| compound | space group | case | theory | remark | result | experiment |
|---|---|---|---|---|---|---|
| PtNi3Ge2Si2 | Pm | - | AM05 | - | density of states within about 0.2 eV of the Fermi energy 0.295 states/eV per atom | - |
| monoclinic CoNi3Si8 | C2/m | under biaxial strain of -1% in the (100) plane | r2SCAN | - | density of states within about 0.4 eV of the Fermi energy 0.157 states/eV per atom | - |
| trigonal MgCdZnTe3 | P3m1 | - | PBE | - | enthalpy of formation -0.58 eV atom⁻¹ | - |
| monoclinic BiBr3 | C2/m | - | PBE+D3(BJ) | - | cell parameter a 7.154 Å; lattice constant b 12.39 Å; unit-cell parameter c 6.846 Å; calculated density 5.233 g/cm3; mean NN distance 2.885 Å; angle β between the conventional lattice vectors a and c 110.1 deg | BiBr3 (P21/c): density 5.594 g/cm³ |
| rhombohedral CsHgAs3O6 | R3 | - | MACE-MPA-0 (machine-learned potential) | - | elastic constant C44 4.85 GPa; Poisson's ratio (Voigt–Reuss–Hill average) 0.414; longitudinal sound speed in the polycrystalline material 2.521 km/s; speed of sound (shear waves, polycrystal) 0.965 km/s; elastic Debye temperature θD 117.2 K | - |
| ferroelectric LiTaO3 | - | under biaxial strain of +2.4% in the (0001) plane | PBE | - | cell parameter a 5.318 Å; unit-cell parameter c 13.74 Å; calculated density 6.982 g/cm3; mean NN distance 1.979 Å; shortest bond length from Li to its first coordination sphere 2.151 Å; longest Li bond length in the first coordination shell 2.329 Å | unstrained LiTaO3 (R3c): a = 5.153, c = 13.781 Å (diffraction), density 7.4 g/cm³ (single crystal) |
| rhombohedral CaHgF2I2 | R-3m | - | LDA | doubtful: it includes the strain energy of another functional's geometry | enthalpy of formation -1.72 eV atom⁻¹ | - |
| rhombohedral PbGeCTe | R3m | - | rev-vdW-DF2 | - | density of states within about 0.2 eV of the Fermi energy 0.245 states/eV per atom | - |
| tetragonal LiAgIn2S4 | I-4 | - | PBE0@PBE | - | computed direct band gap 3.035 eV | - |
| tetragonal ordered Zr0.5Ti0.5O2 | P-42_1m | - | PBE | - | hole effective mass mh* harmonically averaged over directions 2.570 m_0 | - |
| monoclinic Co3ZnF8 | P2/m | +3% strain along [010], no Poisson relaxation | PBE | - | net magnetization 0.75 μB/atom | - |
| MnPS3 | C2/m | +2.4% biaxial strain in the (001) plane, other dimensions held | optB88-vdW | - | maximum atom-resolved spin moment 4.293 μB; energy relative to the unstrained structure 9.689 meV/atom; direction-averaged in-plane stress σip (positive for tension) 3.002 GPa | unstrained MnPS3 (C2/m): ordered moment 4.43 μB (for Mn, by neutron diffraction) |
| tetragonal AgLi3H8N4 | I-4 | under biaxial strain of +3% in the (001) plane | MACE-MPA-0+D3(BJ) (machine-learned potential) | - | energy relative to the unstrained structure 2.670 meV/atom; direction-averaged in-plane stress σip (positive for tension) 1.548 GPa | - |
| hexagonal WAsI | P-6m2 | - | optB88-vdW | doubtful: it includes the strain energy of another functional's geometry | enthalpy of formation 0.23 eV atom⁻¹ | - |
| Bi2SSeTe | - | 2D slab | HSE06 | doubtful | CBM depth below vacuum 4.48 eV | - |
| monoclinic Zn2PbAs | Pm | - | revPBE | - | density of states within about 0.2 eV of the Fermi energy 0.408 states/eV per atom; average vF 8.170 10⁵ m/s | - |
| orthorhombic MgGeN2 | Pna2_1 | - | vdW-DF-cx | - | computed direct band gap 2.554 eV | MgGeN2 (Pna21): band gap 4.28 eV (film, optical transmittance) |
| Be4TeO7 | F-43m | -1% biaxial strain in the (111) plane | PBEsol | - | cell parameter a 7.567 Å; calculated density 4.225 g/cm3; mean NN distance 1.645 Å; shortest bond length from Te to its first coordination sphere 1.924 Å; longest Te bond length in the first coordination shell 1.925 Å; perpendicular strain ε⊥ along the (111) normal 0.524 % | unstrained Be4TeO7 (F-43m): a = 7.577 Å (diffraction); unstrained Be4TeO7 (cubic, F-43m): density 4.2 g/cm³ (powder, measured density) |
| trigonal Mo2ZrVSe8 | P-3m1 | - | r2SCAN+rVV10 | - | density of states within about 0.4 eV of the Fermi energy 0.495 states/eV per atom; DOS spin polarization near EF 27.92 %; maximum atom-resolved spin moment 1.424 μB | - |
| PtCuGa2 | P4/mmm | - | PBEsol | without LO-TO splitting | top zone-centre optical mode 238 1/cm | - |
| cubic KPbCl3 | Pm-3m | - | PBE | - | hole effective mass mh* harmonically averaged over directions 0.209 m_0; shear modulus (VRH average) 8.15 GPa; Hill Young's modulus EH 21.79 GPa; elastic constant C11 51.59 GPa; elastic constant C12 7.46 GPa | - |
| orthorhombic NaLaHf2O6 | Cmmm | - | revPBE | - | computed bandgap energy 2.86 eV | - |
| zincblende Si0.5Ge0.5 | - | - | GFN1-xTB (tight binding) | - | computed direct band gap 1.854 eV | - |
| tetragonal Li6PbO5 | I4mm | - | PBE | - | computed bandgap energy 1.61 eV | - |